| crystal | symmetry | case | theory | result | measured |
|---|---|---|---|---|---|
| CHf | P6<sub>3</sub>mc | - | GW (G0W0 from PBE) | calculated direct gap E<sub>g</sub>,dir 1.154 eV | - |
| O<sub>3</sub>SrTi | P4mm | - | hybrid DFT (HSE06) | calculated direct gap E<sub>g</sub>,dir 3.688 eV | O3SrTi (Pm-3m): smallest direct gap = 3.74 eV (photoelectrolysis quantum efficiency) |
| GaIn<sub>2</sub>O<sub>6</sub>Sc | P-6m2 | under an applied pressure of 4 GPa | HSEsol | calculated direct gap E<sub>g</sub>,dir 3.444 eV | - |
| cubic perovskite F<sub>3</sub>KMg | Pm-3m | - | GW (G0W0 from PBE) | calculated direct gap E<sub>g</sub>,dir 11.33 eV | - |
| Al<sub>3</sub>As<sub>2</sub>Sb | P3m1 | - | DFT (PBEsol) | calculated direct gap E<sub>g</sub>,dir 0.358 eV | - |
| stishovite (SiO2) | P42/mnm | - | GW (G0W0 from LDA) | calculated direct gap E<sub>g</sub>,dir 8.273 eV | optical gap = 8.75 eV (single crystal, 290 K, optical absorption threshold) |
| CsInO2 | P63/mmc | at 8 GPa | DFT (PBE) | calculated direct gap E<sub>g</sub>,dir 2.208 eV | - |
| zinc blende BeO | - | - | hybrid DFT (HSE06) | calculated direct gap E<sub>g</sub>,dir 9.320 eV | BeO (P63mc): band gap = 10.6 eV |
| ordered Ge<sub>0.5</sub>Si<sub>0.5</sub>O<sub>2</sub> | P2<sub>1</sub>/c | - | PW91 | calculated direct gap E<sub>g</sub>,dir 3.064 eV | - |
| HfSSe<sub>3</sub>Sn | P3m1 | (0001) in-plane biaxial strain of +3%, no out-of-plane cell relaxation | HSE06@PBE | calculated direct gap E<sub>g</sub>,dir 1.794 eV | - |
| InAlP2 | P-4m2 | +2.4% uniaxial strain along [001], other dimensions held | DFT (PBEsol) | calculated direct gap E<sub>g</sub>,dir 1.487 eV | In0.5Al0.5P (zincblende random alloy, F-43m): smallest direct gap = 2.6 eV (film, low-temperature optical absorption) |
| ordered Ge<sub>2.5</sub>Si<sub>0.5</sub>N<sub>4</sub> | R-3m | (11-20) in-plane biaxial strain of +2.25%, no out-of-plane cell relaxation | HSE06@PBE | calculated direct gap E<sub>g</sub>,dir 2.654 eV | - |
| zinc blende ClCu | - | (110) in-plane biaxial strain of +1.5% | GW (G0W0 from PBE) | calculated direct gap E<sub>g</sub>,dir 1.270 eV | unstrained ClCu (zincblende, F-43m): band gap = 3.4 eV |
| Al<sub>2</sub>GaLuO<sub>6</sub> | C2/m | - | HSE06@PBE | calculated direct gap E<sub>g</sub>,dir 5.612 eV | - |
| SrPbTiSnO6 | Pmm2 | - | HSE03 | calculated direct gap E<sub>g</sub>,dir 3.948 eV | - |
| ordered Sc<sub>0.5</sub>Al<sub>0.5</sub>N | P-6m2 | - | r²SCAN+rVV10 | calculated direct gap E<sub>g</sub>,dir 2.299 eV | - |
| Al<sub>3</sub>Ga<sub>2</sub>InN<sub>6</sub> | Cm | +6.75% shear deformation between [010] and [100] | HSE06@PBE | calculated direct gap E<sub>g</sub>,dir 3.090 eV | - |
| O<sub>2</sub>PbSTi | P4/mmm | - | hybrid DFT (HSE06) | calculated direct gap E<sub>g</sub>,dir 0.919 eV | - |
| rock-salt NaCl | Fm-3m | -1.5% uniaxial strain along [111] | GW (G0W0 from PBE) | calculated direct gap E<sub>g</sub>,dir 8.086 eV | unstrained NaCl (NaCl structure, Fm-3m): band gap = 8.61 eV |
| O<sub>2</sub>Sn | P6<sub>2</sub>22 | - | r²SCANh | calculated direct gap E<sub>g</sub>,dir 3.581 eV | O2Sn (P42/mnm): band gap = 3.6 eV (bulk) |
| HfO<sub>6</sub>Zr<sub>2</sub> | C2 | - | DFT (PBEsol) | calculated direct gap E<sub>g</sub>,dir 4.712 eV | - |
| BaSrZr2O6 | P4/mmm | at 1.5 GPa | LDA (VWN) | calculated direct gap E<sub>g</sub>,dir 3.239 eV | - |
| rutile-type F<sub>2</sub>Fe | - | - | r²SCAN0 | calculated direct gap E<sub>g</sub>,dir 4.935 eV; maximum local spin moment 3.754 μ_B | ordered moment = 3.93 μB (rutile, single crystal, for Fe, high-energy nonresonant magnetic x-ray diffraction) |
| O<sub>4</sub>SiTi | Cmmm | lattice parameters set to SnSiO<sub>4</sub> values | hybrid DFT (HSE06) | calculated direct gap E<sub>g</sub>,dir 2.437 eV | - |